Computed values

## tetragonal Cr<sub>3</sub>Ni<sub>12</sub>Al (P4/mmm, tetragonal)
r²SCAN results
bulk modulus K: 195 GPa

## orthorhombic ZrCo (Pnma, orthorhombic)
r²SCAN results
bulk modulus K: 122 GPa
lab value: ZrCo (Pm-3m): bulk modulus = 140 GPa (polycrystal, 296 K, ultrasonic)

## tetragonal TiFe<sub>4</sub>Si<sub>3</sub> (P4/mmm, tetragonal)
r²SCAN results
bulk modulus K: 264 GPa

## palmierite (K<sub>2</sub>Pb(SO<sub>4</sub>)<sub>2</sub>)
r²SCAN results
bulk modulus K: 48 GPa